Simulation summary

3C-SiC (F$\bar{4}$3m) by r2SCAN → unit-cell parameter a 4.355 angstrom, density 3.224 g/cm^3, nearest-neighbor distance averaged over all atoms 1.886 angstrom, average distance between C and its 4 nearest neighbours 1.886 angstrom; vs measured: a = 4.35 Å (fcc), density = 3.21 g/cm³ (β, cubic, theoretical)
BaCuSF (P4/nmm) by PBEsol → unit-cell parameter a 4.036 angstrom, c-axis lattice parameter 8.953 angstrom, density 5.737 g/cm^3, nearest-neighbor distance averaged over all atoms 2.490 angstrom; vs measured: a = 4.123, c = 9.033 Å
HfCu$_2$In (Fm$\bar{3}$m) by PBEsol → unit-cell parameter a 6.311 angstrom, density 11.11 g/cm^3, nearest-neighbor distance averaged over all atoms 2.733 angstrom; vs measured: a = 6.351 Å (single crystal, single-crystal X-ray diffraction)
α-rhombohedral B, at 10 GPa by PBEsol → unit-cell parameter a 4.802 angstrom, c-axis lattice parameter 12.33 angstrom, density 2.624 g/cm^3, nearest-neighbor distance averaged over all atoms 1.701 angstrom, shortest B–X distance (X in the first shell) 1.642 angstrom, longest B–neighbour distance in the first coordination sphere 1.942 angstrom; vs measured: B (α-rhombohedral, R-3m) at ambient pressure: a = 4.908, c = 12.567 Å; B (β-rhombohedral, R-3m): density = 2.34 g/cm³ (grown with N2, under 0.2 wt% N)
tetragonal HfH$_2$ by PBEsol → unit-cell parameter a 3.466 angstrom, c-axis lattice parameter 4.228 angstrom, density 11.80 g/cm^3, nearest-neighbor distance averaged over all atoms 2.030 angstrom, average distance between Hf and its 8 nearest neighbours 2.030 angstrom; vs measured: a = 3.478, c = 4.361 Å (diffraction), density = 11.36 g/cm³ (fct)
D022 NbAl$_3$, -2% uniaxial strain along [110] by PBEsol → unit-cell parameter a 3.789 angstrom, c-axis lattice parameter 8.596 angstrom, density 4.680 g/cm^3, nearest-neighbor distance averaged over all atoms 2.650 angstrom, shortest Al–X distance (X in the first shell) 2.650 angstrom, longest Al–neighbour distance in the first coordination sphere 2.865 angstrom; vs measured: unstrained NbAl3 (DO22, I4/mmm): density = 4.5 g/cm³ (approximate); unstrained NbAl3 (I4/mmm): a = 3.841, c = 8.641 Å
fcc Cu by r2SCAN → unit-cell parameter a 3.580 angstrom, density 9.197 g/cm^3, nearest-neighbor distance averaged over all atoms 2.532 angstrom, average distance between Cu and its 12 nearest neighbours 2.532 angstrom; vs measured: a = 3.61 Å (fcc, 298 K), density = 8900 kg/m³ (300 K)
cubic AlP by PBEsol → unit-cell parameter a 5.469 angstrom, density 2.353 g/cm^3, nearest-neighbor distance averaged over all atoms 2.368 angstrom, shortest Al–X distance (X in the first shell) 2.368 angstrom, longest Al–neighbour distance in the first coordination sphere 2.368 angstrom; vs measured: a = 5.451 Å (sphalerite, 298 K), density = 2.4 g/cm³ (cubic, 300 K)
cubic antiperovskite Ca$_3$NSb by PBEsol → unit-cell parameter a 4.811 angstrom, density 3.818 g/cm^3, nearest-neighbor distance averaged over all atoms 2.605 angstrom, average distance between Ca and its 2 nearest neighbours 2.405 angstrom; vs measured: a = 4.854 Å (powder X-ray diffraction)
B2 WMo (Pm-3m) by PBEsol → unit-cell parameter a 3.140 angstrom, density 15.01 g/cm^3, nearest-neighbor distance averaged over all atoms 2.719 angstrom
α-Ga$_2$O$_3$ (R$\bar{3}$c) by PBEsol → unit-cell parameter a 5.006 angstrom, c-axis lattice parameter 13.46 angstrom, density 6.394 g/cm^3, nearest-neighbor distance averaged over all atoms 1.932 angstrom; vs measured: a = 4.979, c = 13.429 Å (α (corundum type), 297 K, X-ray diffraction), density = 6.44 g/cm³ (alpha)
NaCl-type BaTe by PBEsol → unit-cell parameter a 6.949 angstrom, density 5.244 g/cm^3, nearest-neighbor distance averaged over all atoms 3.474 angstrom, shortest Te–X distance (X in the first shell) 3.474 angstrom, longest Te–neighbour distance in the first coordination sphere 3.474 angstrom; vs measured: a = 6.99 Å (powder, X-ray diffraction), density = 5.13 g/cm³ (298 K)
fluoroperovskite CsCaF$_3$, at 4 GPa by PBEsol → unit-cell parameter a 4.402 angstrom, density 4.477 g/cm^3, nearest-neighbor distance averaged over all atoms 2.383 angstrom, shortest Ca–X distance (X in the first shell) 2.201 angstrom, longest Ca–neighbour distance in the first coordination sphere 2.201 angstrom, relative volume variation -6.168 %; vs measured: CsCaF3 (perovskite, Pm-3m) at ambient pressure: a = 4.522 Å (cubic or pseudocubic perovskite cell)
B1 BaS, +0.75% biaxial strain in the (111) plane by PBEsol → unit-cell parameter a 6.358 angstrom, density 4.379 g/cm^3, nearest-neighbor distance averaged over all atoms 3.179 angstrom, shortest Ba–X distance (X in the first shell) 3.179 angstrom, longest Ba–neighbour distance in the first coordination sphere 3.179 angstrom, lattice strain Δd/d$_0$ of the (111) planes -0.724 %; vs measured: unstrained BaS (Fm-3m): density = 4.25 g/cm³ (given as specific gravity); unstrained BaS (rock-salt, Fm-3m): a = 6.387 Å
CsCl-type CdAg by PBEsol → unit-cell parameter a 3.312 angstrom, density 10.07 g/cm^3, nearest-neighbor distance averaged over all atoms 2.868 angstrom, average distance between Cd and its 8 nearest neighbours 2.868 angstrom; vs measured: a = 3.33 Å (β', CsCl type, 298 K)
HgZn$_2$Te$_3$ (I$\bar{4}$m2) by PBEsol → unit-cell parameter a 4.390 angstrom, c-axis lattice parameter 18.71 angstrom, density 6.580 g/cm^3, nearest-neighbor distance averaged over all atoms 2.665 angstrom
NiAs-type PtSn (P6$_3$/mmc), -2.4% biaxial strain in the (0001) plane by PBEsol → unit-cell parameter a 4.025 angstrom, c-axis lattice parameter 5.532 angstrom, density 13.43 g/cm^3, nearest-neighbor distance averaged over all atoms 2.704 angstrom, shortest Pt–X distance (X in the first shell) 2.704 angstrom, longest Pt–neighbour distance in the first coordination sphere 2.766 angstrom; vs measured: unstrained PtSn (niggliite, P63/mmc): a = 4.111, c = 5.446 Å; unstrained PtSn (niggliite, nickeline group, P63/mmc): density = 13.18 g/cm³
ordered CdSe$_{0.5}$Te$_{0.5}$ (R3m) by PBEsol → unit-cell parameter a 4.450 angstrom, c-axis lattice parameter 21.80 angstrom, density 5.748 g/cm^3, nearest-neighbor distance averaged over all atoms 2.681 angstrom
TaVN$_2$ (P$\bar{6}$m2) by PBEsol → unit-cell parameter a 2.840 angstrom, c-axis lattice parameter 5.495 angstrom, density 11.24 g/cm^3, nearest-neighbor distance averaged over all atoms 2.114 angstrom
ScInN2 (R3m), +0.8% biaxial strain in the (0001) plane by PBEsol → unit-cell parameter a 3.515 angstrom, c-axis lattice parameter 16.77 angstrom, density 5.214 g/cm^3, nearest-neighbor distance averaged over all atoms 2.106 angstrom, shortest N–X distance (X in the first shell) 2.074 angstrom, longest N–neighbour distance in the first coordination sphere 2.173 angstrom
orthorhombic SiS$_2$, -2.4% biaxial strain in the (100) plane by PBE+D3(BJ) → unit-cell parameter a 5.468 angstrom, lattice constant b 9.294 angstrom, c-axis lattice parameter 5.390 angstrom, density 2.236 g/cm^3, nearest-neighbor distance averaged over all atoms 2.132 angstrom, shortest S–X distance (X in the first shell) 2.132 angstrom; vs measured: SiS2 (Ibam): a = 5.564 Å (structure determination, on the paper's own axes); unstrained SiS2 (orthorhombic, Ibam): density = 2.04 g/cm³
TiMoN2 (Imm2), -1.6% biaxial strain in the (001) plane by r2SCAN → unit-cell parameter a 2.757 angstrom, lattice constant b 2.766 angstrom, c-axis lattice parameter 10.04 angstrom, density 7.450 g/cm^3, nearest-neighbor distance averaged over all atoms 2.127 angstrom, shortest Ti–X distance (X in the first shell) 2.113 angstrom
GaAl$_2$NP$_2$ (P3m1) by r2SCAN → unit-cell parameter a 3.606 angstrom, c-axis lattice parameter 9.008 angstrom, density 3.267 g/cm^3, nearest-neighbor distance averaged over all atoms 2.154 angstrom, shortest P–X distance (X in the first shell) 2.277 angstrom, longest P–neighbour distance in the first coordination sphere 2.354 angstrom
GaAlO$_3$ (R3m), -1% biaxial strain in the (0001) plane by PBE+D3(BJ) → unit-cell parameter a 2.989 angstrom, c-axis lattice parameter 20.16 angstrom, density 4.621 g/cm^3, nearest-neighbor distance averaged over all atoms 1.849 angstrom, shortest Ga–X distance (X in the first shell) 1.831 angstrom, longest Ga–neighbour distance in the first coordination sphere 1.839 angstrom